crystal, symmetry, theory, heat of formation [eV/atom], lab value
Sn2Pd, No. 127, r²SCAN, -0.34, "Sn2Pd (I41/acd): formation enthalpy -0.518 eV per atom (at 300 K, by direct drop calorimetry)"
PbCu2Ni4V, No. 119, r²SCAN, -0.05, -
Au2TaTi2N2, No. 194, r²SCAN, -1.02, -
Sn6AlIn11Zn5MnSb24, No. 1, r2SCAN+rVV10, -0.13, -
rhombohedral perovskite lanthanum gallium oxide, -, r²SCAN, -2.96, -
Ti2Co2Ga10H, I4mm, r²SCAN, -0.23, -
Ba2InSbTe2, Pnma, HSE06, -1.32, -
Sc4SbO16As3, No. 115, r²SCAN, -2.42, -
Ho3Cu2Si4, P-62m, r²SCAN, -0.78, -
LaI2 (lanthanum diiodide), No. 164, r2SCAN+D4, -1.60, -
Ga2CuCa3P3S, No. 160, r²SCAN, -1.19, -
Bi3Li8K4Sb, No. 221, HSE06, -0.53, -
Cs8HfMo6O24, C2/m, r²SCAN, -2.39, -
Nb4Sn3PbO12F4, No. 2, r2SCAN+rVV10, -2.60, -
Sr2ZrGeO6, I4/m, r²SCAN, -3.05, -
Na4Ga3Ge3O13H, No. 173, r²SCAN, -1.88, -